Formula; Symmetry; Case; Theory; Remark; Result; experiment
ordered Ga2CS0.5Se0.5; #82; on the lattice of Al4C2SSe; hybrid DFT (HSE06); -; calculated band gap 2.18 eV; -
Cd2BaP2; #139; -; hybrid DFT (HSE06); -; calculated smallest direct gap 0.973 eV; Cd2BaP2 (P-3m1): band gap 1.51 eV (extrapolated with Varshni's formula, for 0 K, by photoluminescence)
ZnHf2In3; P2/m; -; hybrid DFT (HSE06); -; density of states within about 0.4 eV of the Fermi level 0.313 states/eV per atom; -
CaCuIn2; #63; at 0.5 GPa; DFT-PBEsol; -; density of states within about 0.2 eV of the Fermi level 0.302 states/eV per atom; -
Hf4InPC2; #187; -; DFT (r2SCAN); -; volume 16.4 Å³ per atom; -
InAl2P2Sb; #119; -; DFT (LDA); -; "hole mass (harmonic mean over directions) 0.212 m_e; shear modulus (Hill average) 37.75 GPa; Young's modulus (Hill average) 96.06 GPa; elastic constant C11 129.1 GPa; elastic constant C12 29.36 GPa"; -
AgAlS2; #156; +1.5% biaxial strain in the (11-20) plane; DFT (LDA); -; "energy relative to the unstrained cell 4.762 meV/atom; mean in-plane stress, positive in tension 2.865 GPa"; -
CaPtGe; #44; -; HSEsol; -; density of states within about 0.2 eV of the Fermi level 0.297 states/eV per atom; -
K2PbSnSb2; #156; on the lattice of K2PbSnAs2; DFT (r2SCAN); -; calculated band gap 0.65 eV; -
PtRu3; #221; -; DFT (r2SCAN); without LO-TO splitting; top optical phonon 187 cm⁻¹; -
TiRh3; #221; -; HISS+SOC; -; calculated band gap 0.00 eV; band gap 0 eV (a metal, no gap)
NaAg2BiCl6; #146; -; DFT-PBEsol; -; "elastic constant C44 6.64 GPa; highest zone-centre vibration of the computed cell 248.2 cm⁻¹; Poisson's ratio (Hill average) 0.409; longitudinal speed of sound in a polycrystal 3.020 km/s; transverse speed of sound in a polycrystal 1.183 km/s; elastic Debye temperature 136.0 K"; -
Ca3S2Se; Immm; -; r2SCAN-L; -; energy of formation -2.32 eV per atom; -
Ag2GaBO4; #82; -; mBJ; doubtful; hole mass (harmonic mean over directions) 4.325 m_e; -
orthorhombic Ga2Se3; #44; -; DFT (r2SCAN); -; calculated band gap 1.07 eV; Ga2Se3 (phase not stated): band gap 1.9 eV
HgMoO4; #15; +2.4% uniaxial strain along [100]; DFT (r2SCAN); -; mean transverse strain -1.433 %; -
RbKO; #216; -; DFT (LDA); -; "shear modulus (Hill average) 12.04 GPa; Young's modulus (Hill average) 32.46 GPa; elastic constant C11 72.43 GPa; elastic constant C12 17.19 GPa; elastic constant C44 6.37 GPa"; -
Mg5ZnO6; #10; -; optB88-vdW; -; calculated band gap 3.52 eV; -
half-Heusler ScPdSb; -; -; vdW-DF-cx+U; -; volume 20.9 Å³ per atom; -
ordered Cd0.25Zn0.75Se0.75Te0.25; #25; +1.2% uniaxial strain along [010]; Stillinger-Weber (force field); -; lowest optical phonon at the zone centre (negative if imaginary) 62.02 cm⁻¹; -
Cu2CdZrS2Se2; Fmm2; -; DFT (LDA); doubtful: it includes the strain energy of another functional's geometry; energy of formation -0.68 eV per atom; -
PdSiF6; #166; -; PET-MAD-S 1.6 (machine-learned potential); -; energy of formation -2.37 eV per atom; -
TiMo2Si2C5; #160; -; AM05; -; calculated band gap 0.00 eV; -
AuAsTe4; C2/m; +1.5% uniaxial strain along [100]; vdW-DF3-opt1; -; volume 26.8 Å³ per atom; -